Compound & Space group & Case & experiment & Functional & Remark & Result \\
\hline
rubidium germyl & No. 11 & - & - & HISS & - & hole mass (harmonic mean over directions) 1.018 m_e; shear modulus (Hill average) 6.52 GPa; Young's modulus (Hill average) 16.34 GPa; highest zone-centre vibration of the computed cell 1855 cm⁻¹; Poisson's ratio (Hill average) 0.254; longitudinal speed of sound in a polycrystal 2.647 km/s \\
Zn3CdSSe3 & No. 156 & - & - & r2SCAN meta-GGA & - & lowest optical phonon at the zone centre (negative if imaginary) 33.78 cm⁻¹ \\
AISe & No. 166 & +1.5% biaxial strain in the (11-20) plane & - & DFT-LDA & - & lowest optical phonon at the zone centre (negative if imaginary) 54.83 cm⁻¹ \\
Al5As2Sb3 & No. 44 & - & - & GAM & - & electron effective mass 0.08 electron masses \\
Mg4ZnS2Se3 & Imm2 & - & - & PET-OMat-S (machine-learned potential) & - & shear modulus (Hill average) 18.60 GPa; Young's modulus (Hill average) 49.72 GPa; Poisson's ratio (Hill average) 0.337; longitudinal speed of sound in a polycrystal 4.925 km/s; transverse speed of sound in a polycrystal 2.442 km/s; elastic Debye temperature 280.2 K \\
tungsten(IV) oxide & No. 139 & - & WO2 (P21/c): volume 11.09 Å³/atom (diffraction) & DFT-LDA & - & volume 9.6 Å³ per atom \\
HgNiYGe2 & No. 119 & +1.5% biaxial strain in the (001) plane & - & DFT (PBEsol) & without LO-TO splitting & highest zone-center phonon 277 cm⁻¹ \\
In2ScYN4 & No. 119 & +4.5% biaxial strain in the (001) plane & - & SevenNet-l3i5 (machine-learned potential) & - & energy relative to the unstrained cell 37.45 meV/atom; mean in-plane stress, positive in tension 9.353 GPa \\
Al2In2PSb2As & No. 25 & - & - & PBEsol+D3(BJ)+SOC & - & volume 26.8 Å³ per atom \\
silver dithionate & No. 11 & - & - & HSE06 hybrid DFT & - & volume 12.6 Å³ per atom \\
V4Zr3HfN4 & No. 107 & - & - & DFT (PBEsol) & without LO-TO splitting & highest zone-center phonon 560 cm⁻¹ \\
ZnMnSr2O2Te2 & No. 8 & - & - & HSE06 hybrid DFT & - & highest zone-centre vibration of the computed cell 600.5 cm⁻¹; largest spin moment on one atom 3.997 μB \\
PtCu3 & No. 166 & on the lattice of Cu3Ni & - & r2SCAN meta-GGA & - & lowest optical phonon at the zone centre (negative if imaginary) -35.96 cm⁻¹ \\
Zr3Ti3C4 & C2 & - & - & r2SCAN meta-GGA & - & mean distance from the Ti site to its 4 nearest neighbours 2.211 Å \\
Y4N2O3 & C2/m & - & - & r2SCAN meta-GGA & - & calculated band gap 2.19 eV \\
MgYScPt2 & I-4m2 & +1.5% biaxial strain in the (001) plane, other dimensions held & - & r2SCAN meta-GGA & - & density of states within about 0.2 eV of the Fermi level 0.693 states/eV per atom; energy relative to the unstrained cell 5.832 meV/atom; mean in-plane stress, positive in tension 2.883 GPa \\
PbAg2Br4 & No. 12 & - & - & GFN1-xTB (tight binding) & doubtful: it relaxed to a cell whose proportions differ from the given one's by over 8% & hole mass (harmonic mean over directions) 1.519 m_e; shear modulus (Hill average) 8.46 GPa; Young's modulus (Hill average) 23.22 GPa; Poisson's ratio (Hill average) 0.372; longitudinal speed of sound in a polycrystal 2.666 km/s \\
NiWHf2 & No. 123 & on the lattice of Ti2WNi & - & r2SCAN meta-GGA & without LO-TO splitting & highest zone-center phonon 221 cm⁻¹ \\
RuWNbTa & No. 99 & - & - & DFT (PBEsol) & - & elastic Debye temperature 351.6 K \\
SnAg3Ba & No. 42 & - & - & HSE06 hybrid DFT & - & density of states within about 0.4 eV of the Fermi level 0.338 states/eV per atom \\
Au3KS2 & No. 164 & - & - & r2SCAN meta-GGA & doubtful: two programs disagree under PBEsol & electron effective mass 0.38 electron masses \\
Pt5CdP & No. 123 & - & - & DFT-LDA & - & density of states within about 0.2 eV of the Fermi level 0.440 states/eV per atom \\
lanthanum sulfofluoride & No. 129 & - & volume 19.09 Å³/atom (diffraction) & r2SCAN meta-GGA & - & volume 19.0 Å³ per atom \\
Sr2Ru4GaGeAs2 & Amm2 & - & - & PET-OMat-S (machine-learned potential) & - & volume 19.8 Å³ per atom \\